| Crystal | Symmetry | System | experiment | Method | Remark | Result |
|---|---|---|---|---|---|---|
| TiRhAl$_2$ intermetallic | No. 156 | - | - | r²SCAN | - | V/N 15.3 Å3/atom |
| Cu3Au-type SnNi$_3$ | - | - | - | LDA | - | average band velocity magnitude at E$_F$ 1.577 10⁵ m/s |
| alpha-Sn | - | biaxially strained by -1.5% in the (001) plane | Sn (alpha (diamond cubic), Fd-3m): highest zone-centre phonon 196.7 cm⁻¹ (film, 300 K, Raman mapping) | PBE | without LO-TO splitting | highest optical phonon frequency at Γ 178 cm⁻¹ |
| rock-salt HfN | Fm-3m | - | shear modulus 174 GPa (rock salt), Young's modulus 498 GPa (rock salt, orientation average from single-crystal elastic constants), C11 679 GPa (295 K, neutron scattering), C12 119 GPa (295 K, neutron scattering), C44 150 GPa (295 K, neutron scattering) | PBEsol | - | N(E) within ~0.4 eV of E$_F$ 0.295 states/eV per atom; G$_{Hill}$ 172.1 GPa; Hill Young's modulus E$_H$ 431.4 GPa; C11 660.8 GPa; C12 107.5 GPa; C44 124.0 GPa |